DFT results

Calculations on neutral $\mathrm{Vac_{O}}$ in cubic KSrIrTaO$_6$ (space group #216) with r²SCAN yield a change of the net moment by a vacancy of 0.08 μB.
Calculations on Na4Mg4GaAl3H24 (space group P-31c) with r²SCAN yield a net magnetic moment of 0.00 μB/atom.
Calculations on the (0001) surface of Ta6Au2C3 (space group R-3m) with r²SCAN (remark: on (0001), next to Au) yield a barrier to splitting adsorbed H2O in r2SCAN of 1.70 eV, a barrier to splitting gaseous H2O in r2SCAN of 1.45 eV, an energy of H2O's fragments side by side in r2SCAN of 1.09 eV and a transition-state energy for splitting H2O in r2SCAN of 1.45 eV.
In the lab, Bi2Te1.5S1.5 (alloy, R-3m) shows a band gap of 0.2 eV (ARPES at 10-80 K). With HSE06+D3, we obtain for rhombohedral ordered Bi$_2$Te$_{1.5}$S$_{1.5}$ (space group #160) a calculated band gap of 0.56 eV.
With r²SCAN, we obtain for rhombohedral Pd$_4$PtCu$_4$Zn(11$\bar{2}$0) surface (space group #160) (remark: on (11−20), next to Cu and Pd) an energy of H2's fragments side by side in r2SCAN of -0.86 eV.
Calculations on rhombohedral Rb$_2$La$_2$S$_3$ (space group #166) with r2SCAN+rVV10 yield a shear modulus of 6 GPa and a Young's modulus of 18 GPa.
With HSEsol, we obtain for CuZrNS (space group R-3m) a net magnetic moment of 0.00 μB/atom.
With HSE, we obtain for K2TiO2(O2) (space group Cmcm) a formation energy of -2.04 eV/atom.
With r²SCAN, we obtain for KPt2Sn (space group P63/mmc) a density of 8.42 g/cm³, a cohesive energy of 4.25 eV/atom and a states at Fermi level of 0.351 per eV per atom.
With r²SCAN, we obtain for cubic In$_4$GeS$_8$ (space group #216) a volume of 22.9 Å³/atom.
With r2SCAN, against HSE06's band edges, we obtain for $\mathrm{Li_{Zn}}$ in monoclinic Rb$_8$Zn$_{11}$GeS$_{16}$ (space group #5) a defect's acceptor level, above the valence-band top of 1.26 eV and a defect's deepest level, from the nearer band edge of 1.26 eV.
With r²SCAN, we obtain for monoclinic BPH (space group #8) a density of 2.08 g/cm³, an energy above competing phases of 55 meV/atom and a cohesive energy of 4.25 eV/atom.